Computed values

hexagonal CuNi (space group #187), at the lattice parameters of PdCu by AM05 → net magnetization 0.13 Bohr magnetons per atom
Mn2FeSn (space group F-43m) by r2SCAN → net magnetization 2.32 Bohr magnetons per atom [experiment: Mn2FeSn (alloy, P63/mmc): saturation moment per atom 1.045 μB (5 K, neutron powder diffraction)]
orthorhombic Al3CuCe (space group #42) by PBEsol+SOC → net magnetization 0.10 Bohr magnetons per atom
trigonal TiWS3Te (space group #156) by HSE03 → net magnetization 0.01 Bohr magnetons per atom